DFT results

| formula | symmetry | system | experiment | theory | result |
|---|---|---|---|---|---|
| chalcopyrite ZnGeAs2 | I-42d | at 0.5 GPa | ZnGeAs2 (I-42d) at ambient pressure: volume 22.40 Å³/atom (diffraction) | r2SCAN | volume 22.4 Å³/atom |
| GeF$_{2}$ (germanium(II) fluoride) | P4/nmm, no. 129 | - | - | PBEsol | computed band gap 3.46 eV |
| MgTaRuIr | F-43m | - | - | r2SCAN | lattice constant a 6.238 Å; density 13.64 g/cm³; mean distance to the nearest neighbour 2.701 Å |
| RuGe$_{4}$ | P3$_{1}$21, no. 152 | - | - | r2SCAN | bulk modulus 110 GPa |
| Y$_{5}$AsSe$_{4}$ | Immm, no. 71 | - | - | PBEsol | density of states within about 0.2 eV of the Fermi level 0.432 states/eV per atom |
| MgHg5Se2Te4 | P3m1 | - | - | PBEsol | shear modulus (Hill average) 12.71 GPa; Young's modulus (Hill average) 34.71 GPa; elastic constant C11 61.23 GPa; elastic constant C12 37.51 GPa; elastic constant C13 29.47 GPa; elastic constant C33 71.57 GPa |
| Al3P2As | C2/m | C2/m order | - | PBEsol | density of states within about 0.4 eV of the Fermi level 0.326 states/eV per atom; energy relative to the Immm order -1.247 meV/atom |
| Ag$_{2}$C$_{2}$N$_{2}$SeS | Pm, no. 6 | - | - | HLE16 | computed smallest direct gap 4.095 eV |
| Nb2Pd2GeSi | Pmc21 | - | - | HSEsol | volume 15.0 Å³/atom |
| Sn$_{2}$N$_{2}$BrI | Pmm2, no. 25 | - | - | PET-OMAD-S+D3(BJ) (machine-learned potential) | volume 21.4 Å³/atom |
| Cd$_{3}$Mg$_{2}$Se$_{4}$Te | Imm2, no. 44 | - | - | LDA | volume 27.6 Å³/atom |
| RbTaBr6 | R-3m | on the lattice of RbTaCl6 | - | PBEsol | hole mass (harmonic mean over directions) 1.028 m_e |